Simulation summary

NbPd2 (Immm) / r2SCAN / formation energy: -0.44 eV/atom
ZrNbN2 (P4/mmm, No. 123), shear strain of +1.12% between the [110] and [001] directions / rMS-RPBEl / density of states within about 0.2 eV of the Fermi level: 0.443 states/eV per atom / mean Fermi velocity: 8.392 10⁵ m/s / energy relative to the unstrained cell: 0.430 meV/atom / shear stress: 1.105 GPa
trigonal LiNbO3 / PBEsol / volume: 10.5 Å³/atom; vs measured: volume = 10.61 Å³/atom (293 K, diffraction)
La3CoSn (Pm-3m, No. 221) / PBEsol+SOC / density of states within about 0.2 eV of the Fermi level: 0.770 states/eV per atom
MgZn6Te7 (R3m) / r2SCAN / volume: 29.3 Å³/atom
Hf2GeN4 (I-42d, No. 122), under uniaxial strain of -2.4% in the [001] direction / PBEsol / calculated band gap: 1.45 eV
N3SO2F (Cc), at 0.5 GPa / PET-OMAD-S+D3(BJ) (machine-learned potential) (remark: without LO-TO splitting) / highest zone-center phonon frequency: 2291 cm-1
ZrTi2CuCd2 (I4/mmm, No. 139), lattice parameters set to ZrTi2CuIn2 values / HISS / density of states within about 0.4 eV of the Fermi level: 0.432 states/eV per atom / spin polarisation near the Fermi level: 5.68 % / largest spin moment on one atom: 1.487 μB
TaHfMoRh (P4mm, No. 99) / PET-OMat-S (machine-learned potential) / elastic constant C44: 61.81 GPa / Poisson's ratio (Hill average): 0.337 / longitudinal speed of sound in a polycrystal: 4.653 km/s / transverse speed of sound in a polycrystal: 2.308 km/s / elastic Debye temperature: 299.1 K
MgZn3Se3Te (P3m1, No. 156) / PBEsol / lowest optical phonon at the zone centre (negative if imaginary): 37.41 cm⁻¹
BaPbW2O8 (I-4m2) / r2SCAN+rVV10 / calculated band gap: 4.72 eV
ZrNi2Si2 (I4/mmm), -0.75% biaxial strain in the (110) plane / HSE06 / density of states within about 0.2 eV of the Fermi level: 0.354 states/eV per atom / energy relative to the unstrained cell: 1.474 meV/atom / mean in-plane stress, positive in tension: -2.436 GPa
Ca3N2 (P-3m1, No. 164), biaxial ε_∥ = -2.4%, (10-10) plane / SOGGA (remark: without LO-TO splitting) / highest zone-center phonon frequency: 420 cm-1
ZrIr2 (Cmmm) / r2SCAN / volume: 16.2 Å³/atom; vs measured: ZrIr2 (Fd-3m): volume = 16.61 Å³/atom (diffraction)
W3Al2Si4 (C2, No. 5) / PET-MAD-S 1.6 (machine-learned potential) / formation energy: -0.30 eV/atom
cubic InN, under uniaxial strain of +1.2% in the [111] direction / PBEsol / energy relative to the unstrained cell: 1.369 meV/atom / uniaxial stress, positive in tension: 2.426 GPa